Calculated properties

Within LDA, ZrTaNb2N4 (P3m1) (+2.4% biaxial strain in the (0001) plane, other dimensions held) is found to have a D(E) averaged from about 0.2 eV below to about 0.2 eV above EF of 0.251 states/eV per atom, a strain energy of 29.41 meV/atom and a half-trace of the in-plane stress tensor (compression negative) of 17.80 GPa.
MgGeO3 (Cm, No. 8) (uniaxially strained by +0.5% along [100]) was studied in GLLB-SC, where its computed energy gap equals 2.39 eV. Measurements on unstrained MgGeO3 (Pbca) find an optical gap of 5.68 eV (polycrystal, 295 K, diffuse reflectance).
Within PBE, HfTiGe2Si2 (C2) (+1.6% uniaxial strain along [001], other dimensions held) is found to have a D(E) averaged from about 0.2 eV below to about 0.2 eV above EF of 0.363 states/eV per atom, a strain energy of 3.747 meV/atom and a stress along the uniaxial loading direction (positive for tension) of 4.646 GPa.
Within PBEsol, 15R-SiC (R3m) (-0.5% biaxial strain in the (0001) plane) is found to have a total (electronic + ionic) dielectric constant of 10.6. Measurements on unstrained SiC (15R, R3m) find a static permittivity of 9.7 (in the basal plane).
Within MACE-MPA-0 (machine-learned potential), HfMoN2 (P-6m2, No. 187) (uniaxially strained by -3% along [1-100]) is found to have a V/N of 10.9 Å^3/atom.
Within PBE, rock-salt TiC (uniaxially strained by +1% along [001]) is found to have a D(E) averaged from about 0.2 eV below to about 0.2 eV above EF of 0.152 states/eV per atom, a Fermi velocity averaged over the Fermi surface of 5.608 10⁵ m/s, a strain energy of 1.351 meV/atom and a stress along the uniaxial loading direction (positive for tension) of 4.359 GPa.
Within AM05, TiSiO4 (P6_3mc, No. 186) is found to have a computed energy gap of 4.04 eV.
Within LDA, CdZn4S5 (I-4m2) is found to have a V/N of 19.7 Å^3/atom.
Within PBEsol, Ba3HfTi2O9 (Cmm2, No. 35) (remark: without LO-TO splitting) is found to have a highest phonon wavenumber at q = 0 (without LO–TO splitting) of 756 cm-1.
ZrTiWSi6 (P2) (-0.75% biaxial strain in the (001) plane) was studied in rev-vdW-DF2, where its D(E) averaged from about 0.2 eV below to about 0.2 eV above EF equals 0.248 states/eV per atom.
Within rev-vdW-DF2, 2H-AlP is found to have a computed energy gap of 1.94 eV. When AlP (zincblende, F-43m) is measured, the band gap is 2.45 eV (298 K, indirect).
AgAlS2 (P3m1, No. 156) was studied in AM05, where its directionally averaged hole effective mass (harmonic mean) equals 0.753 m_0.
Within PET-OMAD-S (machine-learned potential), ordered Sn0.875Ge0.125 (P-43m, No. 215) is found to have a V/N of 33.2 Å^3/atom.
Within LAK, Ti3CN2 (C2/m, No. 12) (remark: doubtful: it includes the strain energy of another functional's geometry) is found to have an E_form of -1.56 eV/atom.
TiCr6Ge6 (P6/mmm, No. 191) was studied in PBE, where its unit-cell parameter a equals 5.015 Å and its c-axis length equals 8.259 Å.
Within SCAN, Pb2TiSnO6 (P4/mmm, No. 123) is found to have a conduction-band effective mass of 0.30 m_0.
Co6GeSi5 (Pmm2) (-2.25% uniaxial strain along [001]) was studied in PBE+D2, where its D(E) averaged from about 0.4 eV below to about 0.4 eV above EF equals 0.671 states/eV per atom, its spin polarization near EF equals -8.15 % and its largest atomic spin magnetic moment equals 0.472 Bohr magnetons.
Co6PtNi (P4/mmm) was studied in SevenNet-0 (machine-learned potential) (remark: without LO-TO splitting), where its highest phonon wavenumber at q = 0 (without LO–TO splitting) equals 237 cm-1.
Within GW (G0W0 from PBE), half-Heusler TaFeSb is found to have a computed energy gap of 0.58 eV. When TaFeSb (F-43m) is measured, the band gap is 0.53 eV (room-temperature FTIR reflectance).
Within SevenNet-0 (machine-learned potential), Sr2HfTiO6 (Amm2) (started as Cm) is found to have a V/N of 13.5 Å^3/atom.
Within PBE, ScNb3 (P2/m, No. 10) (-3% uniaxial deformation along [100], cell otherwise fixed) is found to have a D(E) averaged from about 0.2 eV below to about 0.2 eV above EF of 1.263 states/eV per atom and a stress along the uniaxial loading direction (positive for tension) of -5.072 GPa.
Within PET-OMat-S (machine-learned potential), GaAlN2 (P3m1) (remark: without LO-TO splitting) is found to have a highest phonon wavenumber at q = 0 (without LO–TO splitting) of 688 cm-1.
La2YAlO6 (Amm2) was studied in PBEsol, where its conduction-band effective mass equals 0.69 m_0.
Sn2SiGe3 (Cm, No. 8) (uniaxially strained by +1.5% along [010]) was studied in GFN1-xTB (tight binding), where its strain energy equals 1.190 meV/atom and its stress along the uniaxial loading direction (positive for tension) equals 0.873 GPa.